CO2 [Pbcn, orthorhombic], -2.25% biaxial strain in the (100) plane, other dimensions held; r²SCAN+D3(BJ) (remark: without LO-TO splitting); ω_max(Γ) 2409 cm-1 [expt.: CO2 (alpha-CO2 (cubic), Pa-3): highest zone-centre phonon = 2344 cm⁻¹ (film, 65 K, infrared transmission spectroscopy)]
WMo2Se4Te2 [P3m1], +3.6% uniaxial strain along [11-20], other dimensions held; rev-vdW-DF2; hole eff. mass (directional harmonic avg.) 0.751 m0; strain energy 12.91 meV atom⁻¹; uniaxial stress σ (positive in tension) 4.924 GPa
rock-salt CTa [Fm-3m, cubic], -0.8% uniaxial strain along [110]; GGA-PBEsol; density of electronic states g(E) within roughly 0.2 eV on either side of the Fermi level 0.303 states/eV per atom; mean Fermi velocity ⟨v_F⟩ 9.800 10⁵ m/s; strain energy 1.200 meV atom⁻¹; uniaxial stress σ (positive in tension) -4.387 GPa
Cu3Fe6Ni2Pd [P4/mmm, tetragonal], -2.25% biaxial strain in the (001) plane, other dimensions held; HSE; theoretical bandgap energy 0.0 eV
KO6PbTi2 [C2/c, monoclinic]; MACE-MPA-0 (machine-learned potential); mean atomic volume 16 Å³ per atom
BaSrCdLaTe4 [Imma], Imma order with 100% unlike pairs; HSEsol; theoretical bandgap energy 0.0 eV
AlPt3 [I4/mcm, tetragonal]; AM05; density of electronic states g(E) within roughly 0.4 eV on either side of the Fermi level 0.516 states/eV per atom
Hf3NbO8 [Cmmm], +1.5% uniaxial strain along [010]; PET-MAD-S 1.6 (machine-learned potential); strain energy 4.279 meV atom⁻¹; uniaxial stress σ (positive in tension) 8.431 GPa
Cs2HgSe2 [C2/m, monoclinic], +2.4% biaxial strain in the (001) plane, other dimensions held; WC; theoretical lowest direct band-gap energy E_dir 1.537 eV [expt.: Cs2HgSe2 (Pbam): optical gap = 3.0 eV (at an unstated temperature, by diffuse reflectance, on a powder)]
Mg2Pb5Se2Te5 [R3m, rhombohedral]; GGA-PBEsol; mean atomic volume 30 Å³ per atom
Fe2Mn [C2/m], +3% uniaxial strain along [010], other dimensions held; GGA-PBEsol; net magnetic moment μ 0.0 Bohr magnetons per atom
N2Y [Fm-3m, cubic]; rMS-RPBEl; density of electronic states g(E) within roughly 0.2 eV on either side of the Fermi level 1.187 states/eV per atom; mean Fermi velocity ⟨v_F⟩ 3.695 10⁵ m/s